Computed values

cyanospinel potassium tetracyanozincate was studied in rVV10, where its G$_{iso}$ equals 3.47 GPa, its Young's modulus (isotropic average) equals 9.88 GPa, its ν (polycrystalline) equals 0.422, its elastic constant C$_{11}$ equals 28.1 GPa, its elastic constant C$_{12}$ equals 17.8 GPa and its elastic constant C$_{13}$ equals 17.8 GPa.

When MgB2 (P6/mmm) is measured, the shear modulus is 115.6 GPa (polycrystal, 295 K, resonant ultrasound spectroscopy), the Young's modulus is 273.5 GPa (ceramic, resonant ultrasound spectroscopy) and the Poisson's ratio is 0.181 (ceramic, resonant ultrasound spectroscopy). Within HSE06 hybrid DFT, hexagonal magnesium diboride is found to have a G$_{iso}$ of 127 GPa, a Young's modulus (isotropic average) of 298 GPa, a ν (polycrystalline) of 0.177, an elastic constant C$_{11}$ of 441 GPa, an elastic constant C$_{12}$ of 61.7 GPa and an elastic constant C$_{13}$ of 32.6 GPa.

Experimentally, HgTe (F-43m) has a shear modulus of 14.7 GPa, a Young's modulus of 39.4 GPa (290 K, Hill average from single-crystal stiffnesses), a Poisson's ratio of 0.344 (isotropic average of measured elastic constants), a C11 of 54.8 GPa (zincblende, 290 K) and a C12 of 36.6 GPa (zinc blende, 300 K). cubic HgTe (mercury telluride) [No. 216] was studied in HSE06 hybrid DFT, where its G$_{iso}$ equals 15.6 GPa, its Young's modulus (isotropic average) equals 41.5 GPa, its ν (polycrystalline) equals 0.329, its elastic constant C$_{11}$ equals 52.6 GPa, its elastic constant C$_{12}$ equals 34.5 GPa and its elastic constant C$_{13}$ equals 34.5 GPa.

In experiments on CuAl2 (I4/mcm), the shear modulus is 41.4 GPa (4.2 K, ultrasonic pulse-echo), the Young's modulus is 109.9 GPa (theta phase, 4.2 K, pulse-echo-overlap ultrasound) and the Poisson's ratio is 0.34 (4.2 K, ultrasonic pulse-echo). Within r²SCANh, θ-copper dialuminide [No. 140] is found to have a G$_{iso}$ of 37.6 GPa, a Young's modulus (isotropic average) of 102 GPa, a ν (polycrystalline) of 0.353, an elastic constant C$_{11}$ of 206 GPa, an elastic constant C$_{12}$ of 66.8 GPa and an elastic constant C$_{13}$ of 67.4 GPa.